First-principles data

| formula | symmetry | case | theory | computed band gap [eV] | expt. |
|---|---|---|---|---|---|
| Hg2Zn5S4Se3 | R3m | - | r²SCAN | 0.27 | - |
| rhombohedral ordered Mg$_{0.2}$Cd$_{0.8}$S$_{0.4}$Se$_{0.6}$ | R3m, rhombohedral | -4.5% uniaxial strain along [0001], other dimensions held | LDA | 0.79 | - |
| tetragonal Ti$_3$Te$_2$ | I4/mmm, tetragonal | - | rSCAN | 0.00 | - |
| tetragonal ordered Hg$_{0.5}$Cd$_{0.5}$C$_2$N$_2$S$_2$ | I$\bar{4}$, tetragonal | +3% uniaxial strain along [100] | SCAN0 | 4.41 | unstrained Hg0.5Cd0.5C2N2S2 (I-4): band gap = 3.27 eV |
| orthorhombic La$_4$TeSe$_3$Cl$_4$ | Fmm2, orthorhombic | - | r²SCAN | 2.57 | - |
| Cs2MgI2Cl2 | I4/mmm | -2.25% uniaxial strain along [100] | HSE | 4.48 | - |
| Fr2CuAgSO3 | Cm | - | AM05+U | 1.01 | - |
| alpha-tin monosulfide | - | +1% biaxial strain in the (100) plane | HSE | 1.54 | unstrained SnS (orthorhombic, Pnma): band gap = 1.08 eV (single crystal, 300 K, indirect, optical absorption) |
| CrVO4-type indium vanadate | - | - | DD-RSH-CAM | 6.17 | - |
| Na3Ag2AuF6 | C2/m | - | GW (G0W0 from PBEsol) | 3.85 | - |
| C40 niobium disilicide | - | - | LDA (VWN) | 0.00 | band gap = 0 eV (a metal, no gap) |
| Cu4Hg2SiGeS8 | Pm | - | HSE | 1.47 | - |
| trigonal TiTa$_2$Si$_3$C$_6$ | P3m1, trigonal | +2.4% shear strain between [0001] and [11-20] | HISS | 0.00 | - |
| tetragonal SnCd$_4$Sb | P4/mmm, tetragonal | on the lattice of Mg4SnSb | vdW-DF2 | 0.00 | - |
| hexagonal Al$_3$PtMg$_3$Ge$_2$ | P$\bar{6}$2m, hexagonal | - | r2SCAN-L | 0.00 | - |
| orthorhombic In$_3$PAs$_2$ | Imm2, orthorhombic | - | MVS | 1.45 | In3PAs2 (alloy, F-43m): band gap = 0.7 eV (0 K, transmission edge and photoluminescence) |
| K2Ag2ThS4 | C2/m | -1.6% uniaxial strain along [100] | r²SCAN | 1.92 | - |
| rocksalt magnesium oxide | - | - | evGW0@r2SCAN | 8.19 | band gap = 7.6 eV |
| 2H-tantalum disulfide | P6$_3$/mmc, hexagonal | +3% biaxial strain in the (0001) plane | HSE06+D3(BJ) | 0.00 | - |
| trigonal ordered InP$_{0.5}$As$_{0.5}$ | P3m1, trigonal | on the lattice of In2PSb | HSE | 0.15 | - |
| orthorhombic W$_3$Ti | Immm, orthorhombic | - | rev-vdW-DF2 | 0.00 | - |
| orthorhombic ZnCd$_2$Te$_3$ | Imm2, orthorhombic | - | GGA-PBEsol | 0.76 | - |
| trigonal PbSnSi$_2$Te$_6$ | P312, trigonal | - | HSEsol | 0.00 | - |
| monoclinic BiCd$_6$Ca$_3$Sb$_2$ | C2/m, monoclinic | - | r²SCAN | 0.00 | - |
| orthorhombic MnSr$_2$O$_3$ | Immm, orthorhombic | - | MS1 | 0.00 | - |
| rocksalt cadmium oxide | - | -0.8% biaxial strain in the (001) plane | LAK | 0.20 | CdO (Fm-3m): optical gap = 2.3 eV (undoped) |
| rhombohedral Sc$_4$Sr$_2$BaO$_9$ | R$\bar{3}$m, rhombohedral | - | r²SCAN | 3.27 | - |
| GaAlPAs | R3m | -1% uniaxial strain along [0001] | GGA-PBEsol | 1.13 | - |
| hexagonal Ti$_2$Se | P6$_3$/mmc, hexagonal | on the lattice of Hf2Se | HSE | 0.00 | - |
| V3Ru | Cmcm | on the lattice of Ti3Ru | HSE | 0.00 | - |
| SiCl4 | I-42m | on the lattice of SiBr4 | rVV10 | 5.14 | - |
| cubic HfSrF$_6$ | Fm$\bar{3}$m, cubic | started as R-3 | HSE | 9.28 | - |